{"compound": "tetragonal Ge5SiN8", "space_group": "I-4, No. 82", "system": "In_Ge (site 2 of 2), 1-in-10 replacement", "method": "LDA", "calculated maximum gap around the Fermi energy [eV]": 1.689, "calculated HOMO-LUMO gap [eV]": 0.000}
{"compound": "rhombohedral YSc2InN4", "space_group": "R-3m, No. 166", "method": "HSE06", "calculated maximum gap around the Fermi energy [eV]": 1.726, "calculated HOMO-LUMO gap [eV]": 1.726}
{"compound": "rhombohedral ScInGaAlS6", "space_group": "R3, No. 146", "system": "Mg_Ga, 1-in-4 replacement", "method": "HSE06", "calculated maximum gap around the Fermi energy [eV]": 1.978, "calculated HOMO-LUMO gap [eV]": 0.226, "total spin moment per cell [Bohr magnetons]": 1, "largest local magnetic moment (spin contribution) [Bohr magnetons]": 0.051}
{"compound": "tetragonal HfZr2SiO8", "space_group": "I-4, No. 82", "system": "neutral Si_Zr (8-fold site), 24-atom host supercell", "method": "HSE06@PBE", "calculated maximum gap around the Fermi energy [eV]": 5.264, "calculated HOMO-LUMO gap [eV]": 5.264}
{"compound": "tetragonal KAuF4 (potassium tetrafluoroaurate)", "space_group": "I4/mcm, No. 140", "system": "neutral v_K, 24-atom host supercell", "method": "PBE+D3(BJ)", "calculated maximum gap around the Fermi energy [eV]": 2.325, "calculated HOMO-LUMO gap [eV]": 0.000}
{"compound": "hexagonal WMoSe2S2", "space_group": "P-6m2, No. 187", "system": "neutral Se_W, 24-atom host supercell", "method": "GGA-PBE", "calculated maximum gap around the Fermi energy [eV]": 0.378, "calculated HOMO-LUMO gap [eV]": 0.249, "experiment": "WMoSe2S2 (alloy, P63/mmc): optical gap 1.74 eV (nanostructure, UV-Vis absorbance)"}
{"compound": "Sn3GeSi2N8", "space_group": "Pm", "system": "neutral Sn-on-Si antisite (site 2 of 2), 28-atom cell", "method": "GGA-PBEsol", "calculated maximum gap around the Fermi energy [eV]": 1.075, "calculated HOMO-LUMO gap [eV]": 1.075}
{"compound": "tetragonal Mg2ZnO3", "space_group": "I4/mmm, No. 139", "system": "N_O (next to 2 Mg and 4 Zn), 6.67% N doping, +0.75% biaxial strain in the (001) plane", "method": "HSE06", "remark": "doubtful: a missing or small moment may come from starting with too little spin, or none", "calculated maximum gap around the Fermi energy [eV]": 3.656, "calculated HOMO-LUMO gap [eV]": 0.000, "total spin moment per cell [Bohr magnetons]": 0.000, "largest local magnetic moment (spin contribution) [Bohr magnetons]": 0.000}